{"formula": "B1 AgCl", "case": "-0.8% axial strain in the [001] direction", "lab value": "unstrained AgCl (Fm-3m): volume = 21.33 Å³/atom (diffraction)", "xc": "MACE-MPA-0 (machine-learned potential)", "V/N [Å3/atom]": 22}
{"formula": "VTiSi2", "sg": "Cmmm", "case": "+1.5% uniaxial strain along [001]", "xc": "r2SCAN", "remark": "doubtful", "average band velocity magnitude at EF [10⁵ m/s]": 3.549}
{"formula": "W6Ag", "sg": "Fmmm", "case": "biaxially strained by +0.8% in the (100) plane", "xc": "r²SCAN+rVV10", "density of states within about 0.2 eV of the Fermi energy [states/eV per atom]": 0.487}
{"formula": "Ga2AlBAs4", "sg": "Pm", "case": "+1.5% axial strain in the [100] direction", "xc": "PBE", "longest center-to-vertex distance in the Al coordination polyhedron [Å]": 2.479, "strain averaged over the two transverse directions [%]": -0.435}
{"formula": "V2B3", "sg": "Cmcm", "case": "+1.5% shear strain between [001] and [010]", "xc": "PBE", "density of states within about 0.2 eV of the Fermi energy [states/eV per atom]": 0.405, "strain energy [meV atom⁻¹]": 1.463, "shearing stress (τ) [GPa]": 3.750}
{"formula": "VWMoS6", "case": "two-dimensional (2D) nanosheet, using the NbWMoS6 cell parameters", "xc": "LDA", "average nearest-neighbor distance ⟨dNN⟩ [Å]": 2.360, "thickness excluding van der Waals radii [Å]": 3.058, "mean V-site bond distance (CN = 6) [Å]": 2.340}
{"formula": "CSi2", "sg": "C2/m", "xc": "GFN1-xTB (tight binding)", "DOS at EF [states/eV per atom]": 0.114}
{"formula": "rock salt ZrAs", "xc": "PBEsol", "density of states within about 0.2 eV of the Fermi energy [states/eV per atom]": 0.500, "average band velocity magnitude at EF [10⁵ m/s]": 7.281, "Voigt–Reuss–Hill shear modulus [GPa]": 67.21, "modulus of elasticity (Hill average) [GPa]": 172.0, "c11 [GPa]": 331.3, "c12 [GPa]": 29.19}